Compound  Symmetry  Case  Functional  Remark  Result  observed
TiV2NbO8  P2/m  at 5 GPa  MS-B86bl  -  electronic DOS in a window of about ±0.4 eV centered on the Fermi energy 0.336 states/eV per atom; spin polarization ratio near the Fermi energy 97.09 %; largest atomic spin magnetic moment 1.411 Bohr magnetons  -
Ni$_{2}$Co$_{3}$Ti  Amm2  -  PET-OMat-S (machine-learned potential)  -  compression modulus 176 GPa  -
Pt7Ag4  C2/m  -  r2SCAN  -  formation energy from the elements -0.03 eV atom⁻¹  -
SnPb$_{5}$Se$_{3}$S$_{3}$  P4/mmm  -  LDA  -  formation energy from the elements -0.53 eV atom⁻¹  -
LaSO  Cmce  -1.2% biaxial strain in the (010) plane  PBE0@PBE  -  calculated minimum direct band gap 4.021 eV  -
rorisite (CaFCl)  P4/nmm  under biaxial strain of -1.2% in the (001) plane  HSE06  -  lattice parameter a 3.837 angstrom; unit-cell edge length c 7.091 angstrom; density ρ 3.007 g/cm^3; mean nearest-neighbour (NN) spacing 2.543 angstrom; d$_{min}$(Cl–first shell) 2.942 angstrom; longest Cl–neighbour distance in the first coordination sphere 3.446 angstrom  unstrained CaFCl (P4/nmm): a = 3.894, c = 6.818 Å (diffraction)
BAl$_{3}$SbAs$_{3}$  P3m1  -  PBEsol  without LO-TO splitting  highest optical phonon frequency at Γ 595 1/cm  -
In2AlGaS4  P1  -  r2SCAN  -  energy per atom referenced to the C2-ordered phase with 100% unlike pairs -0.590 meV per atom  -
FeNi5  Cmmm  -  PBEsol+DMFT  -  largest paramagnetic-state d-shell local moment at long times 2.481 Bohr magnetons; largest instantaneous d-shell magnetic moment 2.721 Bohr magnetons  -
Pd6Si  P4/mmm  at 6 GPa  r2SCAN  -  lattice parameter a 3.875 angstrom; unit-cell edge length c 6.814 angstrom; density ρ 10.82 g/cm^3; mean nearest-neighbour (NN) spacing 2.491 angstrom; d$_{min}$(Pd–first shell) 2.391 angstrom; longest Pd–neighbour distance in the first coordination sphere 2.788 angstrom  -
SnNiCu$_{2}$  P4/mmm  uniaxially strained by -1.5% along [110]  r2SCAN  -  lowest zone-center optical phonon frequency (negative if imaginary) 120.8 1/cm  -
titanium disulfide  C2/m  -  GFN1-xTB (tight binding)  -  V/N 21.0 Å³ per atom  TiS2 (P-3m1): volume 18.96 Å³/atom (diffraction)
high-temperature barium metasilicate  -  under biaxial strain of -3.6% in the (100) plane, other dimensions fixed  HSE06  -  calculated band gap 6.68 eV  -
L12 Ga$_{3}$Np  -  -  LDA  -  largest atomic spin magnetic moment 3.362 Bohr magnetons  ordered moment 1.5 μB (for Np, Mössbauer spectroscopy)
B$_{4}$Al$_{3}$Sb$_{4}$As$_{3}$  Imm2  -  r2SCAN  -  formation energy from the elements 0.16 eV atom⁻¹  -
NbSe2  P63/mmc  -3% biaxial strain in the (0001) plane, other dimensions held  r2SCAN+D3(BJ)  -  electronic DOS in a window of about ±0.4 eV centered on the Fermi energy 0.561 states/eV per atom; elastic strain energy 24.16 meV per atom; half-trace of the in-plane stress tensor (compression negative) -6.374 GPa  -
CdSnSeTe  R3m  -  rVV10  -  electronic DOS in a window of about ±0.2 eV centered on the Fermi energy 0.124 states/eV per atom  -
Ti4Nb4Ta4CoCu3  P-43m  -  PBEsol  -  V/N 15.6 Å³ per atom  -
NiPt$_{2}$Co$_{3}$Fe$_{2}$  I$\bar{4}$m2  -  HSE06  -  net spin moment 1.66 μB per atom  -
NbTa$_{2}$B$_{4}$  Immm  -  HSE06  -  electronic DOS in a window of about ±0.2 eV centered on the Fermi energy 0.222 states/eV per atom  -
RhBaO$_{6}$Br  P312  -  r2SCAN  -  Debye characteristic temperature from elastic data 390.8 K  -
SnCu$_{2}$Zr  P6$_{3}$/mmc  -  HSE06  doubtful: it includes the strain energy of another functional's geometry  formation energy from the elements -0.33 eV atom⁻¹  -
OsTlBr6  R-3m  +1.5% uniaxial strain along [11-20]  PBEsol  -  calculated band gap 0.39 eV  -
C8H6N2S6  P21/c  -  DSH  -  calculated band gap 1.68 eV  -